Simulation summary

A15 trichromium silicide was studied in r²SCAN+D3 (remark: in its own antiferromagnetic order), where its magnetic moment equals 0.0 μB per atom.
Within revPBE+D3, red bronze KMo<sub>3</sub>O<sub>9</sub> (C2/m, no. 12) is found to have a magnetic moment of 0.0 μB per atom.
Within r²SCAN+rVV10, BiCu3O2(SeO3)2Cl (Pmmn) is found to have a magnetic moment of 0.2 μB per atom.
Within PBE+D3, Co1 Ga3 (P4<sub>2</sub>/mnm, no. 136) is found to have a magnetic moment of 0.0 μB per atom.
GdPd (Cmcm) was studied in r²SCAN+D4, where its magnetic moment equals 3.7 μB per atom.
tetravanadium heptoxide (P-1, no. 2) was studied in BLYP, where its magnetic moment equals 0.5 μB per atom.
schafarzikite (FeSb<sub>2</sub>O<sub>4</sub>) was studied in BLYP (remark: in its own antiferromagnetic order), where its magnetic moment equals 0.0 μB per atom.
In the lab, Ag1 Cs2 F4 (Cmce) shows a saturation moment per atom of 0.1286 μB (saturation magnetization). Within BLYP, Ag1 Cs2 F4 (Cmce, no. 64) is found to have a magnetic moment of 0.1 μB per atom.
cubic rubidium manganese trifluoride was studied in B3LYP (remark: in its own antiferromagnetic order), where its magnetic moment equals 0.0 μB per atom.
Within GGA-PBE, orthorhombic chromium monoboride is found to have a magnetic moment of 0.0 μB per atom.
Within r²SCAN-L, Ni2VGa (Fm-3m) is found to have a magnetic moment of 0.0 μB per atom.
Within SCAN, NbMn2 (P63/mmc) (remark: in its own antiferromagnetic order) is found to have a magnetic moment of 0.0 μB per atom.
L12 uranium trialuminide was studied in B3LYP (remark: in its own antiferromagnetic order), where its magnetic moment equals 0.0 μB per atom.
In the lab, LiFePO4 (Pnma) shows a saturation moment per atom of 0.6286 μB (orthorhombic olivine, single crystal, in a saturating field, 5 K, pulsed-field magnetization). lithium ferrophosphate (Pnma, no. 62) was studied in GGA-PBE (remark: in its own antiferromagnetic order), where its magnetic moment equals 0.0 μB per atom.
Within r²SCANh, CrS (C2/c) (remark: in its own antiferromagnetic order) is found to have a magnetic moment of 0.0 μB per atom.
GdAs (Fm-3m) was studied in revPBE+D3, where its magnetic moment equals 3.5 μB per atom.
B2 HfCo (Pm-3m, no. 221) was studied in GGA-PBE (remark: in its own antiferromagnetic order), where its magnetic moment equals 0.0 μB per atom.
honeycomb sodium iridate was studied in rVV10, where its magnetic moment equals 0.2 μB per atom.
U3Si (I4/mcm) was studied in revTPSS, where its magnetic moment equals 0.0 μB per atom.
orthorhombic heptachromium tricarbide was studied in PBE+D3, where its magnetic moment equals 0.0 μB per atom.
Ce1 P12 Ru4 (Im-3, no. 204) was studied in r²SCAN0 (remark: in its own antiferromagnetic order), where its magnetic moment equals 0.0 μB per atom.
Al2 Fe3 Si4 (Cmcm, no. 63) was studied in MS2 (remark: in its own antiferromagnetic order), where its magnetic moment equals 0.0 μB per atom.
When Tb (P63/mmc) is measured, the saturation moment per atom is 9.34 μB (extrapolated to 0 K). hexagonal close-packed terbium metal was studied in revTPSS (remark: 4f moments left out), where its magnetic moment equals 0.0 μB per atom.
Within r²SCAN+U, spherocobaltite (cobalt(II) carbonate) (remark: in its own antiferromagnetic order) is found to have a magnetic moment of 0.0 μB per atom.